Simulation summary

DFT-PBEsol run on Ge2SiN4 in Cc, at 4 GPa finished: volume per atom = 10.5 Å³ per atom
HSE06@PBE run on AuSi2N3 in Cmc21, +1.2% biaxial strain in the (100) plane finished: computed direct band gap = 2.871 eV
DFT-r2SCAN run on Mo3Si5C8 in P3m1, +1.5% biaxial strain in the (0001) plane, other dimensions held finished: mean NN distance = 1.938 Å, d_min(Si–first shell) = 1.899 Å, longest Si bond length in the first coordination shell = 1.963 Å
DFT-PBEsol run on NbRuRhCo in Pmmm, no. 47 finished: density of states within about 0.2 eV of the Fermi energy = 0.892 states/eV per atom, ⟨v_F⟩ = 4.003 10⁵ m/s
DFT-PBE run on yttrium nitride in P-6m2, no. 187 finished: mass per unit volume = 5.744 g/cm3, mean NN distance = 2.466 Å, unit-cell edge length a = 3.355 Å, c-axis length = 3.053 Å, minimum nearest-neighbour distance for Y = 2.466 Å [measured: YN (cubic, Fm-3m): density 5.9 g/cm³ (theoretical density)]
DFT-PBE run on Si2GeO6 in C2, +0.75% uniaxial strain along [100] finished: volume per atom = 13.7 Å³ per atom
DFT-PBEsol run on Sr6GaN5 in P63/mcm finished: unit-cell edge length a = 6.630 Å, c-axis length = 12.90 Å, mass per unit volume = 4.500 g/cm3, mean NN distance = 2.345 Å, d_min(Sr–first shell) = 2.570 Å, longest Sr bond length in the first coordination shell = 2.608 Å [measured: a = 6.667, c = 13 Å (173 K, diffraction)]
DFT-PBE run on MgZnSe2 in P3m1, no. 156 finished: m_e* = 0.13 m0